First-principles data

formula & symmetry & system & theory & remark & result & measured \\
\hline
niobium disulphide & R$\bar{3}$m & atomically thin sheet, 2 monolayers & PBE+D3(BJ) & - & cleavage energy E$_{cl}$ 0.54 J m-2 & - \\
ordered W$_{0.5}$Mo$_{0.5}$Si$_2$ & - & (100) thin film, ~8 Å thick ({001} of the parent tetragonal lattice), outermost Si replaced by Ge & WC & - & theoretical energy band gap 0.00 eV & - \\
ordered Ta$_{0.5}$Nb$_{0.5}$P & Imm2 & - & DFT-PBE & - & a-axis lattice constant 3.332 angstrom; cell parameter along the b axis 3.348 angstrom; c 11.44 angstrom & - \\
(11$\bar{2}$0)-oriented CuNbO$_3$ surface & R$\bar{3}$c & slab thickness = 7.7 Å & MACE-MPA-0 (machine-learned potential) & - & surface formation energy 0.56 J m-2 & - \\
SrAu2Se4 & I41/a & neutral Se-on-Au antisite, 28-atom cell, from the pure elements & PET-OMat-S (machine-learned potential) & - & E$_f$ 0.85 eV & - \\
lithium metasilicate & Cmc2$_1$ & - & DFT-PBEsol & - & maximum zone-centre vibrational frequency of the computational cell 1013 cm⁻¹ & - \\
beta-tin(IV) nitride & - & - & SCAN & - & theoretical width of the largest electronic gap close to E$_F$ 0.418 eV; theoretical gap between the highest occupied and lowest unoccupied levels 0.418 eV & Sn3N4 (γ, spinel, Fd-3m): band gap 1.6 eV (direct, approximate) \\
Al$_2$AsPO$_8$ & P222 & neutral arsenic-on-aluminum antisite (site 2 of 2), supercell of 24 atoms & DFT-r2SCAN & - & theoretical width of the largest electronic gap close to E$_F$ 2.865 eV; theoretical gap between the highest occupied and lowest unoccupied levels 2.865 eV & - \\
ordered Sb$_2$Se$_{0.5}$Te$_{2.5}$ & C2/m & - & PET-MAD-S 1.6 (machine-learned potential) & without LO-TO splitting & highest Γ-point phonon frequency 180 cm⁻¹ & - \\
Ti$_3$Co$_3$SiGe$_2$ & P$\bar{6}$ & - & DFT-PBE & - & total magnetic moment per atom 0.06 μ_B/atom & - \\
Mg3SSeTe & Imm2 & (100) surface, 8.5 Å film & DFT-r2SCAN & - & ionization energy 5.82 eV & - \\
(001)-oriented ordered Ge$_{0.5}$Si$_{0.5}$O$_2$ surface & P2$_1$/c & slab thickness = 4.7 Å & PBE0@PBE & - & theoretical E$_g$^dir 7.035 eV & - \\
Ta$_2$NbN$_3$ & P$\bar{6}$ & neutral niobium monovacancy, 36-atom simulation cell, with respect to the elemental phases & PET-OMat-S (machine-learned potential) & - & E$_f$ 2.91 eV & - \\
In$_3$GaAlAs$_5$ & Cm & neutral arsenic monovacancy (next to 1 Al and 3 In), supercell of 30 atoms & DFT-PBEsol & doubtful & total magnetization of the cell 0.081 Bohr magnetons; maximum spin magnetic moment on a single atom 0.010 Bohr magnetons & - \\
rhombohedral molybdenum disulphide & - & atomically thin sheet, 5 monolayers & DFT (LDA) & doubtful & ionization energy 5.20 eV & MoS2 (2H monolayer, P63/mmc): ionisation energy 6.02 eV (monolayer, UPS) \\
(100)-oriented CaNiGeH surface & P4/nmm & slab thickness = 7.9 Å & MS2 & - & electron work function 3.27 eV & - \\
(100)-oriented θ-aluminum oxide surface & C2/m & slab thickness = 11.5 Å & rSCAN & doubtful: it includes the strain energy of another functional's geometry & surface formation energy 0.82 J m-2 & Al2O3 (phase not stated): mean surface energy 0.905 J/m² (polycrystal) \\
CuAl2-type CrSb2 & I4/mcm & (101) surface, 6.5 Å film & DFT-PBE & - & electron work function 4.47 eV & - \\
(11$\bar{2}$0)-oriented scandium aluminate surface & R3c & slab thickness = 10.1 Å & rigid-ion Morse (force field) & - & surface formation energy 2.13 J m-2 & - \\
NbWS$_2$Te$_2$ & P$\bar{6}$m2 & neutral niobium monovacancy, 24-atom simulation cell, with respect to the elemental phases & optB88-vdW & doubtful: it includes the strain energy of another functional's geometry & E$_f$ 1.33 eV & - \\
NbW$_2$MoSe$_8$ & Pmm2 & antimony atom occupying a tungsten lattice site (site 2 of 2), site fraction 1/4 & GFN1-xTB (tight binding) & - & average DOS within approximately ±0.4 eV of the Fermi level 0.443 states/eV per atom & - \\
Cd$_2$HgZnS$_4$ & P3m1 & - & DFT (LDA) & - & elastic modulus C$_{13}$ 55.17 GPa; elastic modulus C$_{33}$ 119.8 GPa; elastic modulus C$_{44}$ 14.93 GPa & - \\
HfTiV2O8 & P1 & - & DFT-PBEsol & - & volume per atom 10.3 Å³ per atom & - \\
GaAlS3 & P-1 & neutral Ga vacancy, 30-atom cell & HSE06+D3(BJ) & - & theoretical width of the largest electronic gap close to E$_F$ 1.249 eV; theoretical gap between the highest occupied and lowest unoccupied levels 0.806 eV; total magnetization of the cell 1 Bohr magnetons; maximum spin magnetic moment on a single atom 0.400 Bohr magnetons & - \\